Computed values

## B4NAsSb2 [R3m]
PET-OMat-S (machine-learned potential) results
volume: 14 Å³ per atom

## Cs2TlBiF6 [No. 225]
SevenNet-l3i5 (machine-learned potential) results
formation energy: -2.5 eV per atom

## tetragonal strontium hafnate [No. 140]
HSE06 hybrid DFT results
calculated band gap: 5.6 eV
measured: SrHfO3 (cubic perovskite, Pm-3m): band gap 6.1 eV

## BaCdAsF [No. 129]
rev-vdW-DF2 results
electron effective mass: 0.23 electron masses

## SrMnO3 [Pm-3m]
SevenNet-l3i5 (machine-learned potential) results
remark: not the ground state
bulk modulus: 94 GPa
measured: SrMnO3 (4-layer polytype, P63/mmc): bulk modulus 115.6 GPa (powder, synchrotron XRD in diamond anvil cell)

## TiSnAs2Te2 [No. 44]
DFT (PBE) results
formation energy: -0.3 eV per atom

## GaAl5P3As3 [P3m1], -1% biaxial strain in the (0001) plane
GFN1-xTB (tight binding) results
energy relative to the unstrained cell: 2.001 meV/atom
mean in-plane stress, positive in tension: -1.508 GPa

## ordered ZnS0.5Se0.5 [No. 31], ε_biax = +0.8% in the (010) plane
HSE06@PBE results
calculated smallest direct gap: 2.602 eV

## GaBAsSb [No. 160]
PBE+D3(BJ) results
hole mass (harmonic mean over directions): 0.144 m_e

## boron phosphide [No. 187], ε_biax = +2% in the (0001) plane
LDA (VWN) results
calculated band gap: 0.6 eV
measured: unstrained BP (zinc blende, F-43m): band gap 2.0 eV

## ordered InGa0.5Al0.5Se3 [No. 187]
r2SCAN meta-GGA results
volume: 25 Å³ per atom

## Sc2LuAlO6 [No. 187], P = 16 GPa
r2SCAN meta-GGA results
electron effective mass: 0.54 electron masses

## Ba2TiNbTe6 [P-3m1]
SevenNet-0 (machine-learned potential) results
elastic constant C44: 1.85 GPa

## Cs4Au6S5 [No. 157], ε_biax = +4.5% in the (0001) plane
DFT (PBEsol) results
electron effective mass: 0.91 electron masses

## ordered CdS0.5Se0.25Te0.25 [No. 156]
DFT (PBE) results
remark: doubtful: it includes the strain energy of another functional's geometry
formation energy: -0.5 eV per atom

## tantalum(IV) sulfide, two-dimensional structure
DFT-LDA results
lowest optical phonon at the zone centre (negative if imaginary): 228.5 cm⁻¹

## PbTiBr6, sheet, +3.2% uniaxial strain along a shortest lattice vector, other dimensions held
DFT-LDA results
electron affinity: 5.4 eV

## TiNb2TaC4 [No. 10], +2.4% axial strain in the [010] direction
PET-MAD-S 1.6 (machine-learned potential) results
volume: 11 Å³ per atom

## Pd6Ge2Si [No. 174]
PET-OMat-S (machine-learned potential) results
bulk modulus: 150 GPa

## wurtzite boron nitride, ε_biax = +3% in the (0001) plane
DFT (PBEsol) results
energy relative to the unstrained cell: 33.04 meV/atom
mean in-plane stress, positive in tension: 28.27 GPa

## magnesium tin nitride [No. 160]
DFT-LDA results
lowest optical phonon at the zone centre (negative if imaginary): 121.5 cm⁻¹

## Pd3NiGe2Si2 [No. 6], under biaxial strain of +2% in the (001) plane, other dimensions fixed
DFT (PBEsol) results
mean distance to the nearest neighbour: 2.421 Å
shortest distance from Pd to its first shell of neighbours: 2.369 Å
longest distance from Pd to its first shell of neighbours: 2.964 Å

## Hf4Ta3 [No. 44]
PET-OMat-S (machine-learned potential) results
volume: 21 Å³ per atom

## HfWGeSiO8 [No. 2]
DFT (PBE) results
remark: doubtful
density of states within about 0.4 eV of the Fermi level: 0.218 states/eV per atom